Task: estimate the DFT (r2SCAN) result for Ga3AlN3As (space group P3m1) (+2.4% shear strain between [1-100] and [11-20]).
Answer: ⟨dNN⟩ 2.007 Å, shortest bond length from N to its first coordination sphere 1.947 Å and longest N bond length in the first coordination shell 2.020 Å

Q: What does DFT (PBEsol) give for SnAg₂CoTe₄ (space group I4̄2m, #121) (remark: not the ground state)?
A: The E_f is 0.01 eV per atom.

Task: estimate the DFT (PBEsol) result for TiAg₂Rb₂Se₄ (space group C222, #21).
Answer: static dielectric constant ε0 10.1

Q: What does SCAN+rVV10 give for TiZrSe₃S₃ (space group Pm, #6) (remark: doubtful)?
A: The effective mass of electrons is 0.48 m₀.

Task: estimate the hybrid DFT (HSE06) result for stannite ZnCu₂GeSe₄ (space group I4̄2m, #121).
Answer: E_f -0.49 eV per atom

Q: What does AM05 give for B2 AlCo (space group Pm3̄m, #221) (biaxially strained by +3% in the (111) plane) (remark: without LO-TO splitting)?
A: The ω_max(Γ) is 358 cm-1.

Q: What does SevenNet-0 (machine-learned potential) give for TiWPtAl3 (space group Amm2)?
A: The E_f is -0.63 eV per atom.

Task: estimate the LAK result for Sn5Ge2Si3 (space group R3m).
Answer: density of states N(E) averaged over approximately EF ± 0.2 eV 0.104 states/eV per atom

Task: estimate the PET-OMat-S (machine-learned potential) result for CuIr₂Zr (space group P4/mmm, #123).
Answer: compression modulus 211 GPa

Task: estimate the LAK result for CsCl-type LiPd.
Answer: density of states N(E) averaged over approximately EF ± 0.2 eV 0.247 states/eV per atom and average electron speed at the Fermi level 9.391 10⁵ m/s

Q: What does N12 give for HgLaS₂ (space group Pmma, #51) (remark: without LO-TO splitting)?
A: The ω_max(Γ) is 222 cm-1.

Task: estimate the hybrid DFT (HSE06) result for BiCaO₃ (space group R3, #146).
Answer: theoretical energy gap 3.08 eV

Task: estimate the PBEsol+D3(BJ) result for CdGeN₂ (space group I4̄2d, #122) (biaxially strained by -0.8% in the (001) plane).
Answer: theoretical energy gap 0.85 eV

Q: What does DFT (r2SCAN) give for Pb₄Se₃Te (space group C2/m, #12)?
A: The Γ-point frequency of the computational cell's topmost phonon branch is 134.1 cm-1.

Q: What does DFT (r2SCAN) give for MoN (space group P6₃/mmc, #194)?
A: The phonon-limited basal-plane resistivity at room temperature is 13.68 uOhm cm, the phonon-limited resistivity along the c axis at room temperature is 57.36 uOhm cm, the λ is 0.737 and the electron mean free path λ (300 K) is 4.579 nm.

Q: What does DFT (r2SCAN) give for AlTa₃C₂ MAX phase (pressurized to 8 GPa)?
A: The volume is 12.8 Å^3/atom.
Experiment gives AlTa3C2 (P63/mmc) at ambient pressure a volume of 13.32 Å³/atom (293 K, diffraction).

Q: What does AM05 give for CaAg2La (space group Immm)?
A: The volume is 24.8 Å^3/atom.

Task: estimate the DFT (r2SCAN) result for Zn₄MgSe₄Te (space group Imm2, #44).
Answer: ρ_calc 4.921 g/cm^3, ⟨dNN⟩ 2.495 Å, length of lattice vector a 4.101 Å, cell parameter along the b axis 4.119 Å, length of lattice vector c 29.14 Å and average nearest-neighbor distance at the 4-coordinate Mg site 2.651 Å

Task: estimate the OFR2 result for TiNi2Cu (space group P4/mmm).
Answer: E_f -0.30 eV per atom

Task: estimate the r2SCAN+D3(BJ)-ATM+SOC result for CuAu₂FrSe₂ (space group C2/m, #12) (ε = +2% along [010], all other strain components zero).
Answer: theoretical lowest direct bandgap 1.629 eV

Q: What does BEEF-vdW give for AlInP₂ (space group Pmmn, #59)?
A: The E_f is -0.11 eV per atom.

Task: estimate the MS1 result for Hf2TaS2Se4 (space group P3m1) (remark: doubtful: it includes the strain energy of another functional's geometry).
Answer: E_f -1.19 eV per atom

Task: estimate the PET-OMAD-S (machine-learned potential) result for AgCd₅ (space group P6̄m2, #187).
Answer: lowest Γ-point phonon frequency excluding acoustic modes (imaginary reported as negative) 28.09 cm-1

Q: What does hybrid DFT (HSE06) give for Cd5HgO6 (space group C2/m) (remark: doubtful)?
A: The theoretical energy gap is 0.29 eV.

Q: What does hybrid DFT (HSE06) give for MgCaRb₂Sb₂ (space group P4̄m2, #115)?
A: The theoretical energy gap is 1.78 eV.

Task: estimate the PET-MAD-S 1.6 (machine-learned potential) result for BeZn5Te6 (space group P3m1).
Answer: volume 27.6 Å^3/atom

Q: What does r2SCAN+rVV10 give for KLiO (space group I4/mmm)?
A: The effective mass of electrons is 0.52 m₀.

Q: What does PBEsol+SOC give for Cu₃Co₂Pt (space group P6̄m2, #187)?
A: The density of states N(E) averaged over approximately EF ± 0.2 eV is 0.919 states/eV per atom, the maximum site-projected spin moment is 1.694 μ_B and the highest atom-resolved orbital moment mL in absolute value is 0.080 μ_B.

Task: estimate the DFT (LDA) result for PbRhTiLi (space group F4̄3m, #216) (remark: without LO-TO splitting).
Answer: ω_max(Γ) 390 cm-1

Task: estimate the DFT (PBEsol) result for W₄TaMo (space group Cmmm, #65).
Answer: E_f -0.06 eV per atom

Q: What does DFT (LDA) give for Pb4Te2BrCl3 (space group Cm) (remark: doubtful: it includes the strain energy of another functional's geometry)?
A: The E_f is -0.84 eV per atom.

Q: What does PET-OMAD-S (machine-learned potential) give for Cd₂KRbAs₂ (space group P3̄m1, #164)?
A: The compression modulus is 28 GPa.